DFT results

Q: What does r²SCAN give for SnNi3 (#194)?
A: The ΔHf is -0.14 eV per atom.
As measured, it has a formation enthalpy of -97.3 kJ/mol (298 K).

Q: What does r²SCAN give for VNb2TaN4 (#25) (at 6 GPa) (remark: without LO-TO splitting)?
A: The highest-frequency Γ mode without LO–TO splitting is 679 cm⁻¹.

Task: estimate the MACE-MPA-0 (machine-learned potential) result for LaTeSe2O (P4/nmm) (+0.75% biaxial strain in the (001) plane).
Answer: cell volume per atom 24.3 A^3/atom

Task: estimate the HSE result for LuBiSi2O7 (C2).
Answer: ΔHf -2.78 eV per atom

Task: estimate the r²SCAN result for InNi6 (#148).
Answer: cell volume per atom 12.0 A^3/atom

Task: estimate the PET-OMat-S (machine-learned potential) result for PtCaSi3 (#65) (remark: without LO-TO splitting).
Answer: highest-frequency Γ mode without LO–TO splitting 469 cm⁻¹

Task: estimate the WC result for Hf (#223).
Answer: density of states within about 0.2 eV of the Fermi energy 2.377 states/eV per atom

Task: estimate the HSE result for ordered PbHf0.5Zr0.5F6 (#21).
Answer: ΔHf -3.42 eV per atom

Q: What does LDA give for Hf2CuSb3 (#115) (remark: doubtful: the k-mesh, or the interpolation on it, may be too coarse)?
A: The density of states within about 0.2 eV of the Fermi energy is 0.559 states/eV per atom.

Q: What does r²SCAN give for Ta2Se3 (#11) (+0.75% biaxial strain in the (100) plane)?
A: The a-axis lattice constant is 6.588 angstrom, the b-axis length is 3.451 angstrom, the lattice parameter c is 9.340 angstrom, the theoretical density is 9.683 g/cm^3, the average nearest-neighbour interatomic distance is 2.576 angstrom and the smallest first-neighbour distance of selenium is 2.512 angstrom.
In experiments on Ta2Se3 (P21/m), a = 6.495, b = 3.408, c = 9.206 Å (cell quoted from ICSD 42982, on the paper's own axes). In experiments on unstrained Ta2Se3 (Mo2S3 type, P21/m), the density is 10.04 g/cm³ (X-ray density, X-ray diffraction).

Q: What does r²SCAN give for an atomically thin sheet of GeSc2Se4 (remark: doubtful)?
A: The ionisation energy is 5.21 eV.

Q: What does GGA-PBEsol give for Al2Ga5P3Sb4 (#160)?
A: The ΔHf is -0.19 eV per atom.

Task: estimate the LDA result for MnFePtPd (Imm2) (on the lattice of MnFePtNi).
Answer: computed band gap 0.00 eV

Q: What does HSE give for LaAsS4 (I41/a)?
A: The computed direct band gap is 1.577 eV.

Task: estimate the AM05 result for RuMnCaGe2 (#119) (spins parallel).
Answer: density of states within about 0.4 eV of the Fermi energy 0.517 states/eV per atom, spin polarization near EF -10.70 % and largest atomic spin magnetic moment 2.674 μ_B

Task: estimate the LAK result for In2PdRh (#123) (started as P4/mmm (form 1)) (remark: doubtful: it includes the strain energy of another functional's geometry).
Answer: ΔHf -0.46 eV per atom